Calculated properties

AlZnCuSe₃ (space group Cm, monoclinic) was studied in DFT-r2SCAN, where its mean distance d_avg of the 4 nearest atoms from the Al site equals 2.413 Å. In₂Se₅ (space group I4/m, tetragonal) was studied in DFT-PBEsol, where its Debye temperature derived from elastic moduli equals 190.0 K. Within rVV10, MgCaAsCl (space group R-3m, rhombohedral) (at 1.5 GPa) is found to have a calculated band gap of 1.9 eV. Within DFT-r2SCAN, Zn₃Be₂Se₅ (space group R3m, rhombohedral) is found to have a unit-cell parameter a of 3.866 Å, a lattice parameter c of 47.58 Å, a density of 4.925 g/cc and an average nearest-neighbor distance of 2.330 Å. cubic perovskite NbBaO₃ (space group Pm-3m, cubic) (at 5 GPa) was studied in rMS-RPBEl, where its volume equals 14 Å³/atom. In the lab, NbBaO3 (Pm-3m) at ambient pressure shows a volume of 13.18 Å³/atom (diffraction). Within rev-vdW-DF2, CuSr₂ (space group Fm-3m, cubic) is found to have a softest optical mode frequency at q = 0 (negative if unstable) of 103.1 cm⁻¹. Ir₂Ti₂Ca (space group I4/mmm, tetragonal) (at 5 GPa) was studied in DFT (LDA), where its N(E) within ~0.2 eV of E_F equals 0.816 states/eV per atom. Ga₄Au₅AgCa₂ (space group Immm, orthorhombic) was studied in PET-MAD-S 1.6 (machine-learned potential), where its volume equals 19 Å³/atom. Within DFT-r2SCAN, Al₆RhNi₃Nb₂ (space group I4mm, tetragonal) is found to have a unit-cell parameter a of 4.089 Å, a lattice parameter c of 19.57 Å, a density of 6.361 g/cc, an average nearest-neighbor distance of 2.552 Å, a shortest center-to-vertex distance in the Ni coordination polyhedron of 2.471 Å and a maximum distance from Ni to its first-shell neighbors of 2.532 Å. AlMoTi₂N₂ (space group Imm2, orthorhombic) (at 16 GPa) was studied in vdW-DF-cx, where its calculated band gap equals 0.0 eV. Within PET-OMat-S (machine-learned potential), tetragonal perovskite SRO (space group I4/mcm, tetragonal) (+1% biaxial strain in the (110) plane) is found to have a strain energy of 2.470 meV atom⁻¹ and an avg. in-plane stress (+ = tension) of 3.093 GPa. Within MEAM (force field), Si₃C (space group P-3m1, trigonal) (+3% uniaxial strain along [11-20]) is found to have a strain energy of 7.845 meV atom⁻¹ and a σ (uniaxial, tension positive) of 5.601 GPa. HfTaTi2N4 (space group Cmmm) was studied in DFT (LDA), where its calculated band gap equals 0.0 eV. Within DFT (LDA), GaInO₃ II (-0.75% uniaxial strain along [11-20]) is found to have a strain energy of 0.360 meV atom⁻¹ and a σ (uniaxial, tension positive) of -1.356 GPa. Within GLLB-SC, Zn3S2Te (space group P3m1) is found to have a CBM effective mass of 0.16 m_0. diyttrium carbide electride was studied in DFT-r2SCAN, where its unit-cell parameter a equals 3.617 Å, its lattice parameter c equals 18.40 Å, its density equals 4.537 g/cc and its average nearest-neighbor distance equals 2.485 Å. Experiment gives it a = 3.625, c = 17.964 Å (diffraction).